Experimentally, CaTe (Fm-3m) has an optical gap of 4.1 eV. With LDA, we obtain for rocksalt CaTe a calculated bandgap of 1.43 eV.
Calculations on a B-for-C substitution (site 2 of 2) in zeta-Nb$_{4}$C$_{3}$ (1-in-12 replacement) with PBE yield an electronic DOS in a window of about ±0.4 eV centered on the Fermi energy of 0.389 states/eV per atom.
Calculations on a (0001) film of Mn3Sn (about 8 Å thick, with Ni for the outermost Mn) with vdW-DF-C09 yield an electronic DOS in a window of about ±0.2 eV centered on the Fermi energy of 0.882 states/eV per atom, a spin polarization around the Fermi energy of -12.32 % and a highest spin magnetic moment among all atomic sites of 2.591 Bohr magnetons.
With SCAN, we obtain for W2MoC3 in Cm an electronic DOS in a window of about ±0.4 eV centered on the Fermi energy of 0.165 states/eV per atom.
Calculations on the Te_Cl defect (next to 3 Ca and 3 Sr) in Ca2SrBaN2Cl2 in R3m, rhombohedral (1/8 substitution) with SevenNet-l3i5 (machine-learned potential) yield an energy of substitution of 2.26 eV.
With PBEsol, we obtain for the (110) facet of HfCd intermetallic in P4/nmm, tetragonal (4.3 Å thick) an electronic DOS in a window of about ±0.2 eV centered on the Fermi energy of 0.952 states/eV per atom.
Calculations on the (11-20) facet of indium aluminum antimonide InAlSb$_{2}$ in R3m, rhombohedral (9.1 Å thick) with PBE+D3 yield a valence band maximum below the vacuum level of 4.71 eV.
Calculations on a Hf-for-Ti substitution (site 2 of 2) in potassium lanthanum titanium oxide KLaTi$_{2}$O$_{6}$ in Cm, monoclinic (1-in-6 replacement) with PBE (remark: doubtful) yield an energy of substitution of -1.07 eV.
In the lab, the (110) surface of AlSb (F-43m) shows an electron affinity of 3.6 eV ((110) face, photoelectric threshold minus the band gap). With PBE, we obtain for the (110) facet of aluminum antimonide AlSb (17.6 Å thick) an E$_{vac}$ − E$_{CBM}$ of 4.11 eV.
With PBEsol, we obtain for a (11-20)-oriented AlInPSb surface in R3m, rhombohedral (4.2 Å thick) an E$_{vac}$ − E$_{CBM}$ of 3.74 eV.
Calculations on NaLi2Rh3O6 in C2/m with PBE yield a S-wave velocity of the polycrystalline material of 3.010 km/s and a Debye characteristic temperature from elastic data of 461.2 K.
Calculations on the (001) facet of Ni$_{3}$Zn$_{2}$Sn$_{2}$ intermetallic in C2/m, monoclinic (9.4 Å thick) with PET-OMat-S (machine-learned potential) yield a surface energy γ of 1.09 J/m2.
Calculations on a (010)-oriented GeSi$_{2}$C$_{2}$Sn surface in Cm, monoclinic (5.2 Å thick) with PBE yield an electronic DOS in a window of about ±0.2 eV centered on the Fermi energy of 0.393 states/eV per atom.
Calculations on GaInSeTe in P-6m2, hexagonal (with -0.5% equibiaxial strain parallel to (0001) in the ordered crystal's frame) with PBEsol+D3 yield a calculated energy gap between occupied and unoccupied states of 0.047 eV.
Calculations on a neutral vacancy on the Li sublattice in LiAg$_{2}$ intermetallic in P2/m, monoclinic (24-site supercell, μ_Li at the Li-rich limit) with LDA yield a formation energy of 1.40 eV.
Calculations on the niobium tungsten selenide NbWSe$_{4}$ in Cm, monoclinic with PBE+D3(BJ) yield an electronic DOS in a window of about ±0.2 eV centered on the Fermi energy of 0.497 states/eV per atom.
With PBEsol, we obtain for a neutral Al-on-Ti antisite in TiNbAl6 in Cmmm (32-atom cell) an electronic DOS in a window of about ±0.4 eV centered on the Fermi energy of 0.317 states/eV per atom.
With r²SCAN, we obtain for the zirconium titanium silicide ZrTiSi$_{2}$ in P2$_{1}$/m, monoclinic (remark: doubtful: it includes the strain energy of another functional's geometry) a formation energy of -0.86 eV atom⁻¹.
With PBEsol, we obtain for a Pd-for-Pt substitution in RuPt intermetallic in P4/mmm, tetragonal (biaxial ε$_{∥}$ = -1.6% on (001), 12.5% Pd) an a-axis lattice constant of 2.656 Å.
With r²SCAN+D3(BJ), we obtain for P substituting for Te (6-fold site) in pilsenite (Bi4Te3) in R-3m (16.7% P) a calculated energy gap between occupied and unoccupied states of 0.000 eV.
With PBE, we obtain for the hafnium tungsten carbide HfWC in P3m1, trigonal a formation energy of -0.45 eV atom⁻¹.
With RPBE, we obtain for a neutral vacancy on the Ga sublattice (site 4 of 5) in gallium aluminum arsenide Ga$_{5}$Al$_{3}$As$_{8}$ in P3m1, trigonal (48-atom supercell) (remark: doubtful) a calculated widest band gap in the vicinity of the Fermi level of 0.572 eV.
Calculations on the (110) facet of IrCo$_{2}$Ga$_{3}$ intermetallic in P4/mmm, tetragonal (4.1 Å thick) with PBEsol yield a net magnetic moment μ of 0.28 μB per atom.
Calculations on a sheet of ZrSe3 in P21/m (1 layer) with PBE yield an E$_{vac}$ − E$_{CBM}$ of 4.95 eV.
Calculations on the silver copper aluminum oxide AgCuAl$_{2}$O$_{4}$ in P-6m2, hexagonal with vdW-DF-cx (remark: doubtful) yield a harmonic mean of the directional hole effective masses of 7.944 m_0.
With MACE-MPA-0 (machine-learned potential), we obtain for Co$_{9}$Cu intermetallic in Amm2, orthorhombic a Hill shear modulus of 84.87 GPa, a Hill-averaged Young's modulus of 221.0 GPa, a Poisson's ratio (Voigt–Reuss–Hill average) of 0.302, a longitudinal sound velocity v$_{l}$ (polycrystalline) of 5.769 km/s, a S-wave velocity of the polycrystalline material of 3.073 km/s and a Debye characteristic temperature from elastic data of 460.0 K.
Calculations on the (010) facet of indium gallium aluminum phosphide InGa$_{2}$AlP$_{4}$ in Cm, monoclinic (9.8 Å thick) with HSE06@PBE yield a calculated min. direct gap of 2.427 eV.
With r²SCAN+SOC, we obtain for the (110) facet of W$_{6}$Mo intermetallic in C2/m, monoclinic (8.7 Å thick) an electronic DOS in a window of about ±0.2 eV centered on the Fermi energy of 0.703 states/eV per atom.
Calculations on the (11-20) facet of indium gallium aluminum arsenide InGaAlAs$_{3}$ in P3m1, trigonal (6.2 Å thick) with LDA yield a valence band maximum below the vacuum level of 5.31 eV.
With revPBE, we obtain for the manganese cobalt silicide MnCo$_{3}$Si$_{4}$ in R3, rhombohedral a calculated bandgap of 0.00 eV.
Calculations on a neutral vacancy on the Ni sublattice in delta-Ni$_{2}$Al$_{3}$ in P-3m1, trigonal (30-atom supercell) with PBEsol yield an electronic DOS in a window of about ±0.4 eV centered on the Fermi energy of 0.321 states/eV per atom.
Calculations on a (010)-oriented GeSi$_{2}$N$_{4}$ surface in P2$_{1}$/m, monoclinic (7.4 Å thick) with PBE yield a valence band maximum below the vacuum level of 5.84 eV.